Calculated properties

Crystal  Symmetry  System  Theory  Remark  Result  experiment
monoclinic Sn₄InCuAu₂  P2/m  -  PET-OMat-S (machine-learned potential)  -  ΔHf -0.07 eV atom⁻¹  -
wurtzite GaP  -  -  PET-MAD-S 1.6 (machine-learned potential)  -  modulus of rigidity (Hill average) 50.41 GPa; VRH Young's modulus 124.9 GPa; c11 152.9 GPa; c12 51.05 GPa; c13 32.47 GPa; c33 179.2 GPa  GaP (F-43m): shear modulus = 56.5 GPa, Young's modulus = 140 GPa
tetragonal TiPbO₃  I4/mcm  -  LDA+U  doubtful: it includes the strain energy of another functional's geometry  relative energy E_rel (reference: Pm3̄m structure) -0.83 meV atom⁻¹  -
tetragonal TiHf₂N₂O  I4/mmm  -  SevenNet-l3i5 (machine-learned potential)  without LO-TO splitting  highest Γ-point phonon frequency 525 1/cm  -
hexagonal TiS₂  P6₃/mmc  -  r2SCAN+rVV10  -  average volume per atom 19.6 Å³/atom  TiS2 (C2/m): volume = 39.12 Å³/atom (diffraction)
cubic perovskite TiBaO₃  -  (001) in-plane biaxial strain of +2.4%, no out-of-plane cell relaxation  PBE  -  theoretical VBM–CBM gap 1.60 eV  unstrained TiBaO3 (Pm-3m): band gap = 3.41 eV (thermal gap from high-temperature equilibrium conductivity (above 600 C), conductivity minimum vs PO2)
rhombohedral V₂CSi  R3̄m  +1.5% isotropic strain within the (0001) plane  PBEsol  -  average volume per atom 11.5 Å³/atom  -
cubic Fe₃Mg₃As₄  P4̄3m  -  PBEsol  not the ground state  magnetic moment per atom 0.43 Bohr magnetons per atom  -